double perovskite Sr<sub>2</sub>YIrO<sub>6</sub> (#14)
functional: r2SCAN
crystallographic density D<sub>x</sub>: 6.68 g cm⁻³
formation energy ΔE<sub>cp</sub> relative to the most competing phases: -20 meV atom⁻¹
E<sub>coh</sub>: 5.79 eV atom⁻¹
density of states at the Fermi level: 0.32 per eV per atom

Hf5 S9 Sn2 Te3 (#8)
functional: r2SCAN
net magnetic moment μ: 0.00 μB/atom

Au3 Na1 Se2 (#164)
functional: r2SCAN
crystallographic density D<sub>x</sub>: 7.96 g cm⁻³
formation energy ΔE<sub>cp</sub> relative to the most competing phases: 82 meV atom⁻¹
E<sub>coh</sub>: 3.06 eV atom⁻¹

Ag1 Ti1 Zn1 Zr1 (#216)
functional: r2SCAN
crystallographic density D<sub>x</sub>: 7.14 g cm⁻³
formation energy ΔE<sub>cp</sub> relative to the most competing phases: 113 meV atom⁻¹
E<sub>coh</sub>: 3.76 eV atom⁻¹
density of states at the Fermi level: 0.66 per eV per atom

Cd1 O2 Rb2 (#60)
functional: DD-r2SCANH with spin-orbit coupling
E<sub>g</sub>^dir − E<sub>g</sub> (DD-r2SCANH): 0.04 eV

C1 Cl2 N1 P1 (#4)
functional: r2SCAN+D4
crystallographic density D<sub>x</sub>: 1.75 g cm⁻³
formation energy ΔE<sub>cp</sub> relative to the most competing phases: 487 meV atom⁻¹

Mo1 O7 P2 (#4)
functional: r2SCAN
crystallographic density D<sub>x</sub>: 3.25 g cm⁻³
formation energy ΔE<sub>cp</sub> relative to the most competing phases: -6 meV atom⁻¹
E<sub>coh</sub>: 5.47 eV atom⁻¹

Eu1 Nb3 S6 (#182)
functional: r2SCAN
computed electronic band gap: 0.00 eV

B2 Cu2 S5 Zn1 (#1)
functional: r2SCAN, on the structure from HSE06, of the electrons alone, at long wavelengths
r2SCAN refractive index: 2.704
r2SCAN birefringence: 0.092

F1 Ir1 O1 (#31)
functional: r2SCAN
r2SCAN-calculated ε<sub>inf</sub>: 9.66

F1 Fe1 O1 (#38)
functional: r2SCAN+rVV10
volume: 12.1 Å^3/atom

F9 U1 Xe1 (#2)
functional: r2SCAN+D4
computed electronic band gap: 1.83 eV

Cu2 K1 Se4 Ta1 (#40)
functional: HSE06
computed minimum direct band gap: 2.62 eV
crystallographic density D<sub>x</sub>: 5.05 g cm⁻³
formation energy ΔE<sub>cp</sub> relative to the most competing phases: 3 meV atom⁻¹

Ir1 Si1 Ti1 (#62)
functional: r2SCAN
G-modulus: 112 GPa
tensile modulus: 288 GPa

Al1 Be2 F8 Rb1 (#147)
functional: r2SCAN
volume: 13.4 Å^3/atom

Al3 Co5 O12 (#7)
functional: r2SCAN+U
bulk modulus K: 266 GPa

Th3P4-type U3As4 (I-43d)
functional: PBE
net magnetic moment μ: 0.86 μB/atom
measured: saturation moment per atom 0.733 μB (Th3P4 type)

B1 Hf1 In1 (#187)
functional: r2SCAN
crystallographic density D<sub>x</sub>: 10.17 g cm⁻³
E<sub>coh</sub>: 5.60 eV atom⁻¹
density of states at the Fermi level: 0.41 per eV per atom

Ga1 Mn1 O5 Sr2 (#123)
functional: r2SCAN+U
volume: 12.7 Å^3/atom
measured: Ga1 Mn1 O5 Sr2 (Ima2): volume 13.39 Å³/atom (diffraction)

orthorhombic InVO<sub>4</sub>
functional: DD-r2SCANH with spin-orbit coupling
computed electronic band gap: 5.85 eV

Cu1 Ir1 Si1 (#62)
functional: r2SCAN
crystallographic density D<sub>x</sub>: 11.46 g cm⁻³
E<sub>coh</sub>: 5.62 eV atom⁻¹
density of states at the Fermi level: 0.179 per eV per atom

Cu1 Na1 S1 (#62)
functional: DD-r2SCANH with spin-orbit coupling
E<sub>g</sub>^dir − E<sub>g</sub> (DD-r2SCANH): 0.08 eV

LiGa2Br6Cl (P21)
functional: r2SCAN+rVV10
G-modulus: 4.8 GPa
tensile modulus: 12 GPa

Ag1 F1 Pb1 Se1 (#166)
functional: HSE06
computed electronic band gap: 1.77 eV